First-principles data

Formula & Space group & System & measured & Functional & Result \\
\hline
NbAu2 & P6/mmm & on the r2SCAN structure & - & RPA & atomization energy per atom 4.67 eV atom⁻¹ \\
CsCl-type HfRu & - & - & a = 3.225 Å (diffraction) & DFT-LDA & unit-cell edge length a 3.182 Å \\